{"compound": "cubic cesium lead chloride", "space_group": "Pm-3m, cubic", "system": "biaxial ε_∥ = +0.8%, (111) plane", "method": "GW (G0W0@PBE)", "computed band gap [eV]": 3.17}
{"compound": "Mo3O12W", "space_group": "Pm, monoclinic", "method": "DFT-HSE06", "computed band gap [eV]": 2.62}
{"compound": "OSe5Sr2Zr2", "space_group": "Amm2, orthorhombic", "system": "under 1.5 GPa pressure", "method": "HSE06@PBE", "computed band gap [eV]": 0.92}
{"compound": "MgO2Zn", "space_group": "P3m1, trigonal", "system": "ε_[0001] = +1.6%, uniaxial", "lab value": "Mg0.5Zn0.5O (alloy): band gap 4.5 eV (film)", "method": "HSE06@PBE", "computed band gap [eV]": 3.25}
{"compound": "naquite (iron monosilicide)", "system": "under 6 GPa pressure", "lab value": "FeSi (cubic, P213) at ambient pressure: band gap 0.06 eV (single crystal, electrical resistivity)", "method": "DFT (LDA)", "remark": "doubtful: the gap is so narrow that the bands may be crossed or inverted", "computed band gap [eV]": 0.12}
{"compound": "N4Nb3Ta", "space_group": "Pmm2, orthorhombic", "system": "under uniaxial strain of +3% in the [010] direction, other dimensions fixed", "method": "HSE06@PBE", "computed band gap [eV]": 0.99}
{"compound": "FeCoB", "space_group": "Ima2", "system": "+0.75% biaxial strain in the (001) plane", "method": "DFT-PBEsol", "computed band gap [eV]": 0.00}
{"compound": "lanthanum titanium trioxide", "space_group": "P-3m1, trigonal", "system": "under 2.5 GPa pressure", "lab value": "LaTiO3 (orthorhombic perovskite, Pnma) at ambient pressure: band gap 0.2 eV (Mott gap)", "method": "DFT-PBE", "computed band gap [eV]": 0.00}